Calculated properties

trigonal GaAl5As4Sb2 (P3m1, trigonal), under +5.4% shear between [0001] and [1-100]; HSE06; theoretical smallest direct gap 0.562 eV; energy relative to the unstrained cell 7.183 meV/atom; shear stress 1.699 GPa
C8H6N2O2S4 (P-1), at 1.5 GPa; PBEsol+D3(BJ); theoretical smallest direct gap 1.099 eV
orthorhombic MgPb2ZnTe4 (Pmm2, orthorhombic), lattice parameters set to MgCd2ZnTe4 values; HSE06 (remark: doubtful: the cells may differ in a second way, such as a distortion that only some of them made, so their differences needn't come from the stated change); theoretical smallest direct gap 0.719 eV
C18H14O2Se2 (P-1), +1.5% biaxial strain in the (010) plane, other dimensions held; rVV10; theoretical smallest direct gap 0.978 eV
monoclinic C10H8N6 (P21, monoclinic), under 1 GPa pressure; LAK; theoretical smallest direct gap 4.118 eV
cubic Li4Ta3NbO12 (Im-3m, cubic); PBEsol; theoretical smallest direct gap 2.185 eV
Ta2SnO6 (C2/c), at 20 GPa; WC; theoretical smallest direct gap 1.604 eV
monoclinic MoOF4 (C2/c, monoclinic); r2SCAN+rVV10; theoretical smallest direct gap 4.248 eV
monoclinic MgGeO3 (P21/m, monoclinic); HSE06+D3; theoretical smallest direct gap 5.400 eV; hole mass (harmonic mean over directions) 2.828 m_e; vs expt.: MgGeO3 (Pbca): optical gap = 5.68 eV (polycrystal, 295 K, diffuse reflectance)
rhombohedral Na2ZrSeO6 (R-3, rhombohedral), (0001) biaxial strain, ε = -2%; HSE06; theoretical smallest direct gap 4.053 eV; energy relative to the unstrained cell 9.404 meV/atom; mean in-plane stress, positive in tension -6.690 GPa
monoclinic ZrSn2S4Se2 (Cm, monoclinic), uniaxial strain ε = +2.4% along [010]; r2SCAN+D3(BJ); theoretical smallest direct gap 1.060 eV
monoclinic Cs2CaZn2S4 (C2/m, monoclinic), lattice parameters set to Cs2CaCd2S4 values; r2SCAN+SOC; theoretical smallest direct gap 2.850 eV
cubic La2Pd2O7 (Fd-3m, cubic), lattice parameters set to La2Ni2O7 values; r2SCAN; theoretical smallest direct gap 1.417 eV
trigonal CsPbInCl6 (P312, trigonal); HSE06; theoretical smallest direct gap 4.846 eV
orthorhombic CsLiSe (Cmcm, orthorhombic); HSE06; theoretical smallest direct gap 2.785 eV; hole mass (harmonic mean over directions) 1.332 m_e
SO2 (P21), at 0.5 GPa; HSE06+D3; theoretical smallest direct gap 4.828 eV
tetragonal Pb4SnSTe4 (I4/mmm, tetragonal); EV93; theoretical smallest direct gap 0.612 eV
trigonal BaScO6I (P312, trigonal); HSE06; theoretical smallest direct gap 4.180 eV
C4H8I4Sn (P-421c), +0.5% biaxial strain in the (110) plane; DD-r2SCANH; theoretical smallest direct gap 5.627 eV
SiP2O6F2 (P-3); mBEEF; theoretical smallest direct gap 7.576 eV
ZnAl2O4 spinel (Fd-3m); HSE06; theoretical smallest direct gap 5.949 eV; hole mass (harmonic mean over directions) 0.927 m_e
rhombohedral Y2C3N6 (R-3c, rhombohedral), (0001) biaxial strain, ε = +1.2%; PBEsol; theoretical smallest direct gap 3.975 eV
β-InSe (P63/mmc), at 1 GPa; evGW0@PBEsol; theoretical smallest direct gap 1.207 eV; vs expt.: InSe (P63/mmc) at ambient pressure: band gap = 1.27 eV (300 K, optical absorption)
trigonal Hg3Cd5S7Se (P3m1, trigonal); B1WC; theoretical smallest direct gap 1.104 eV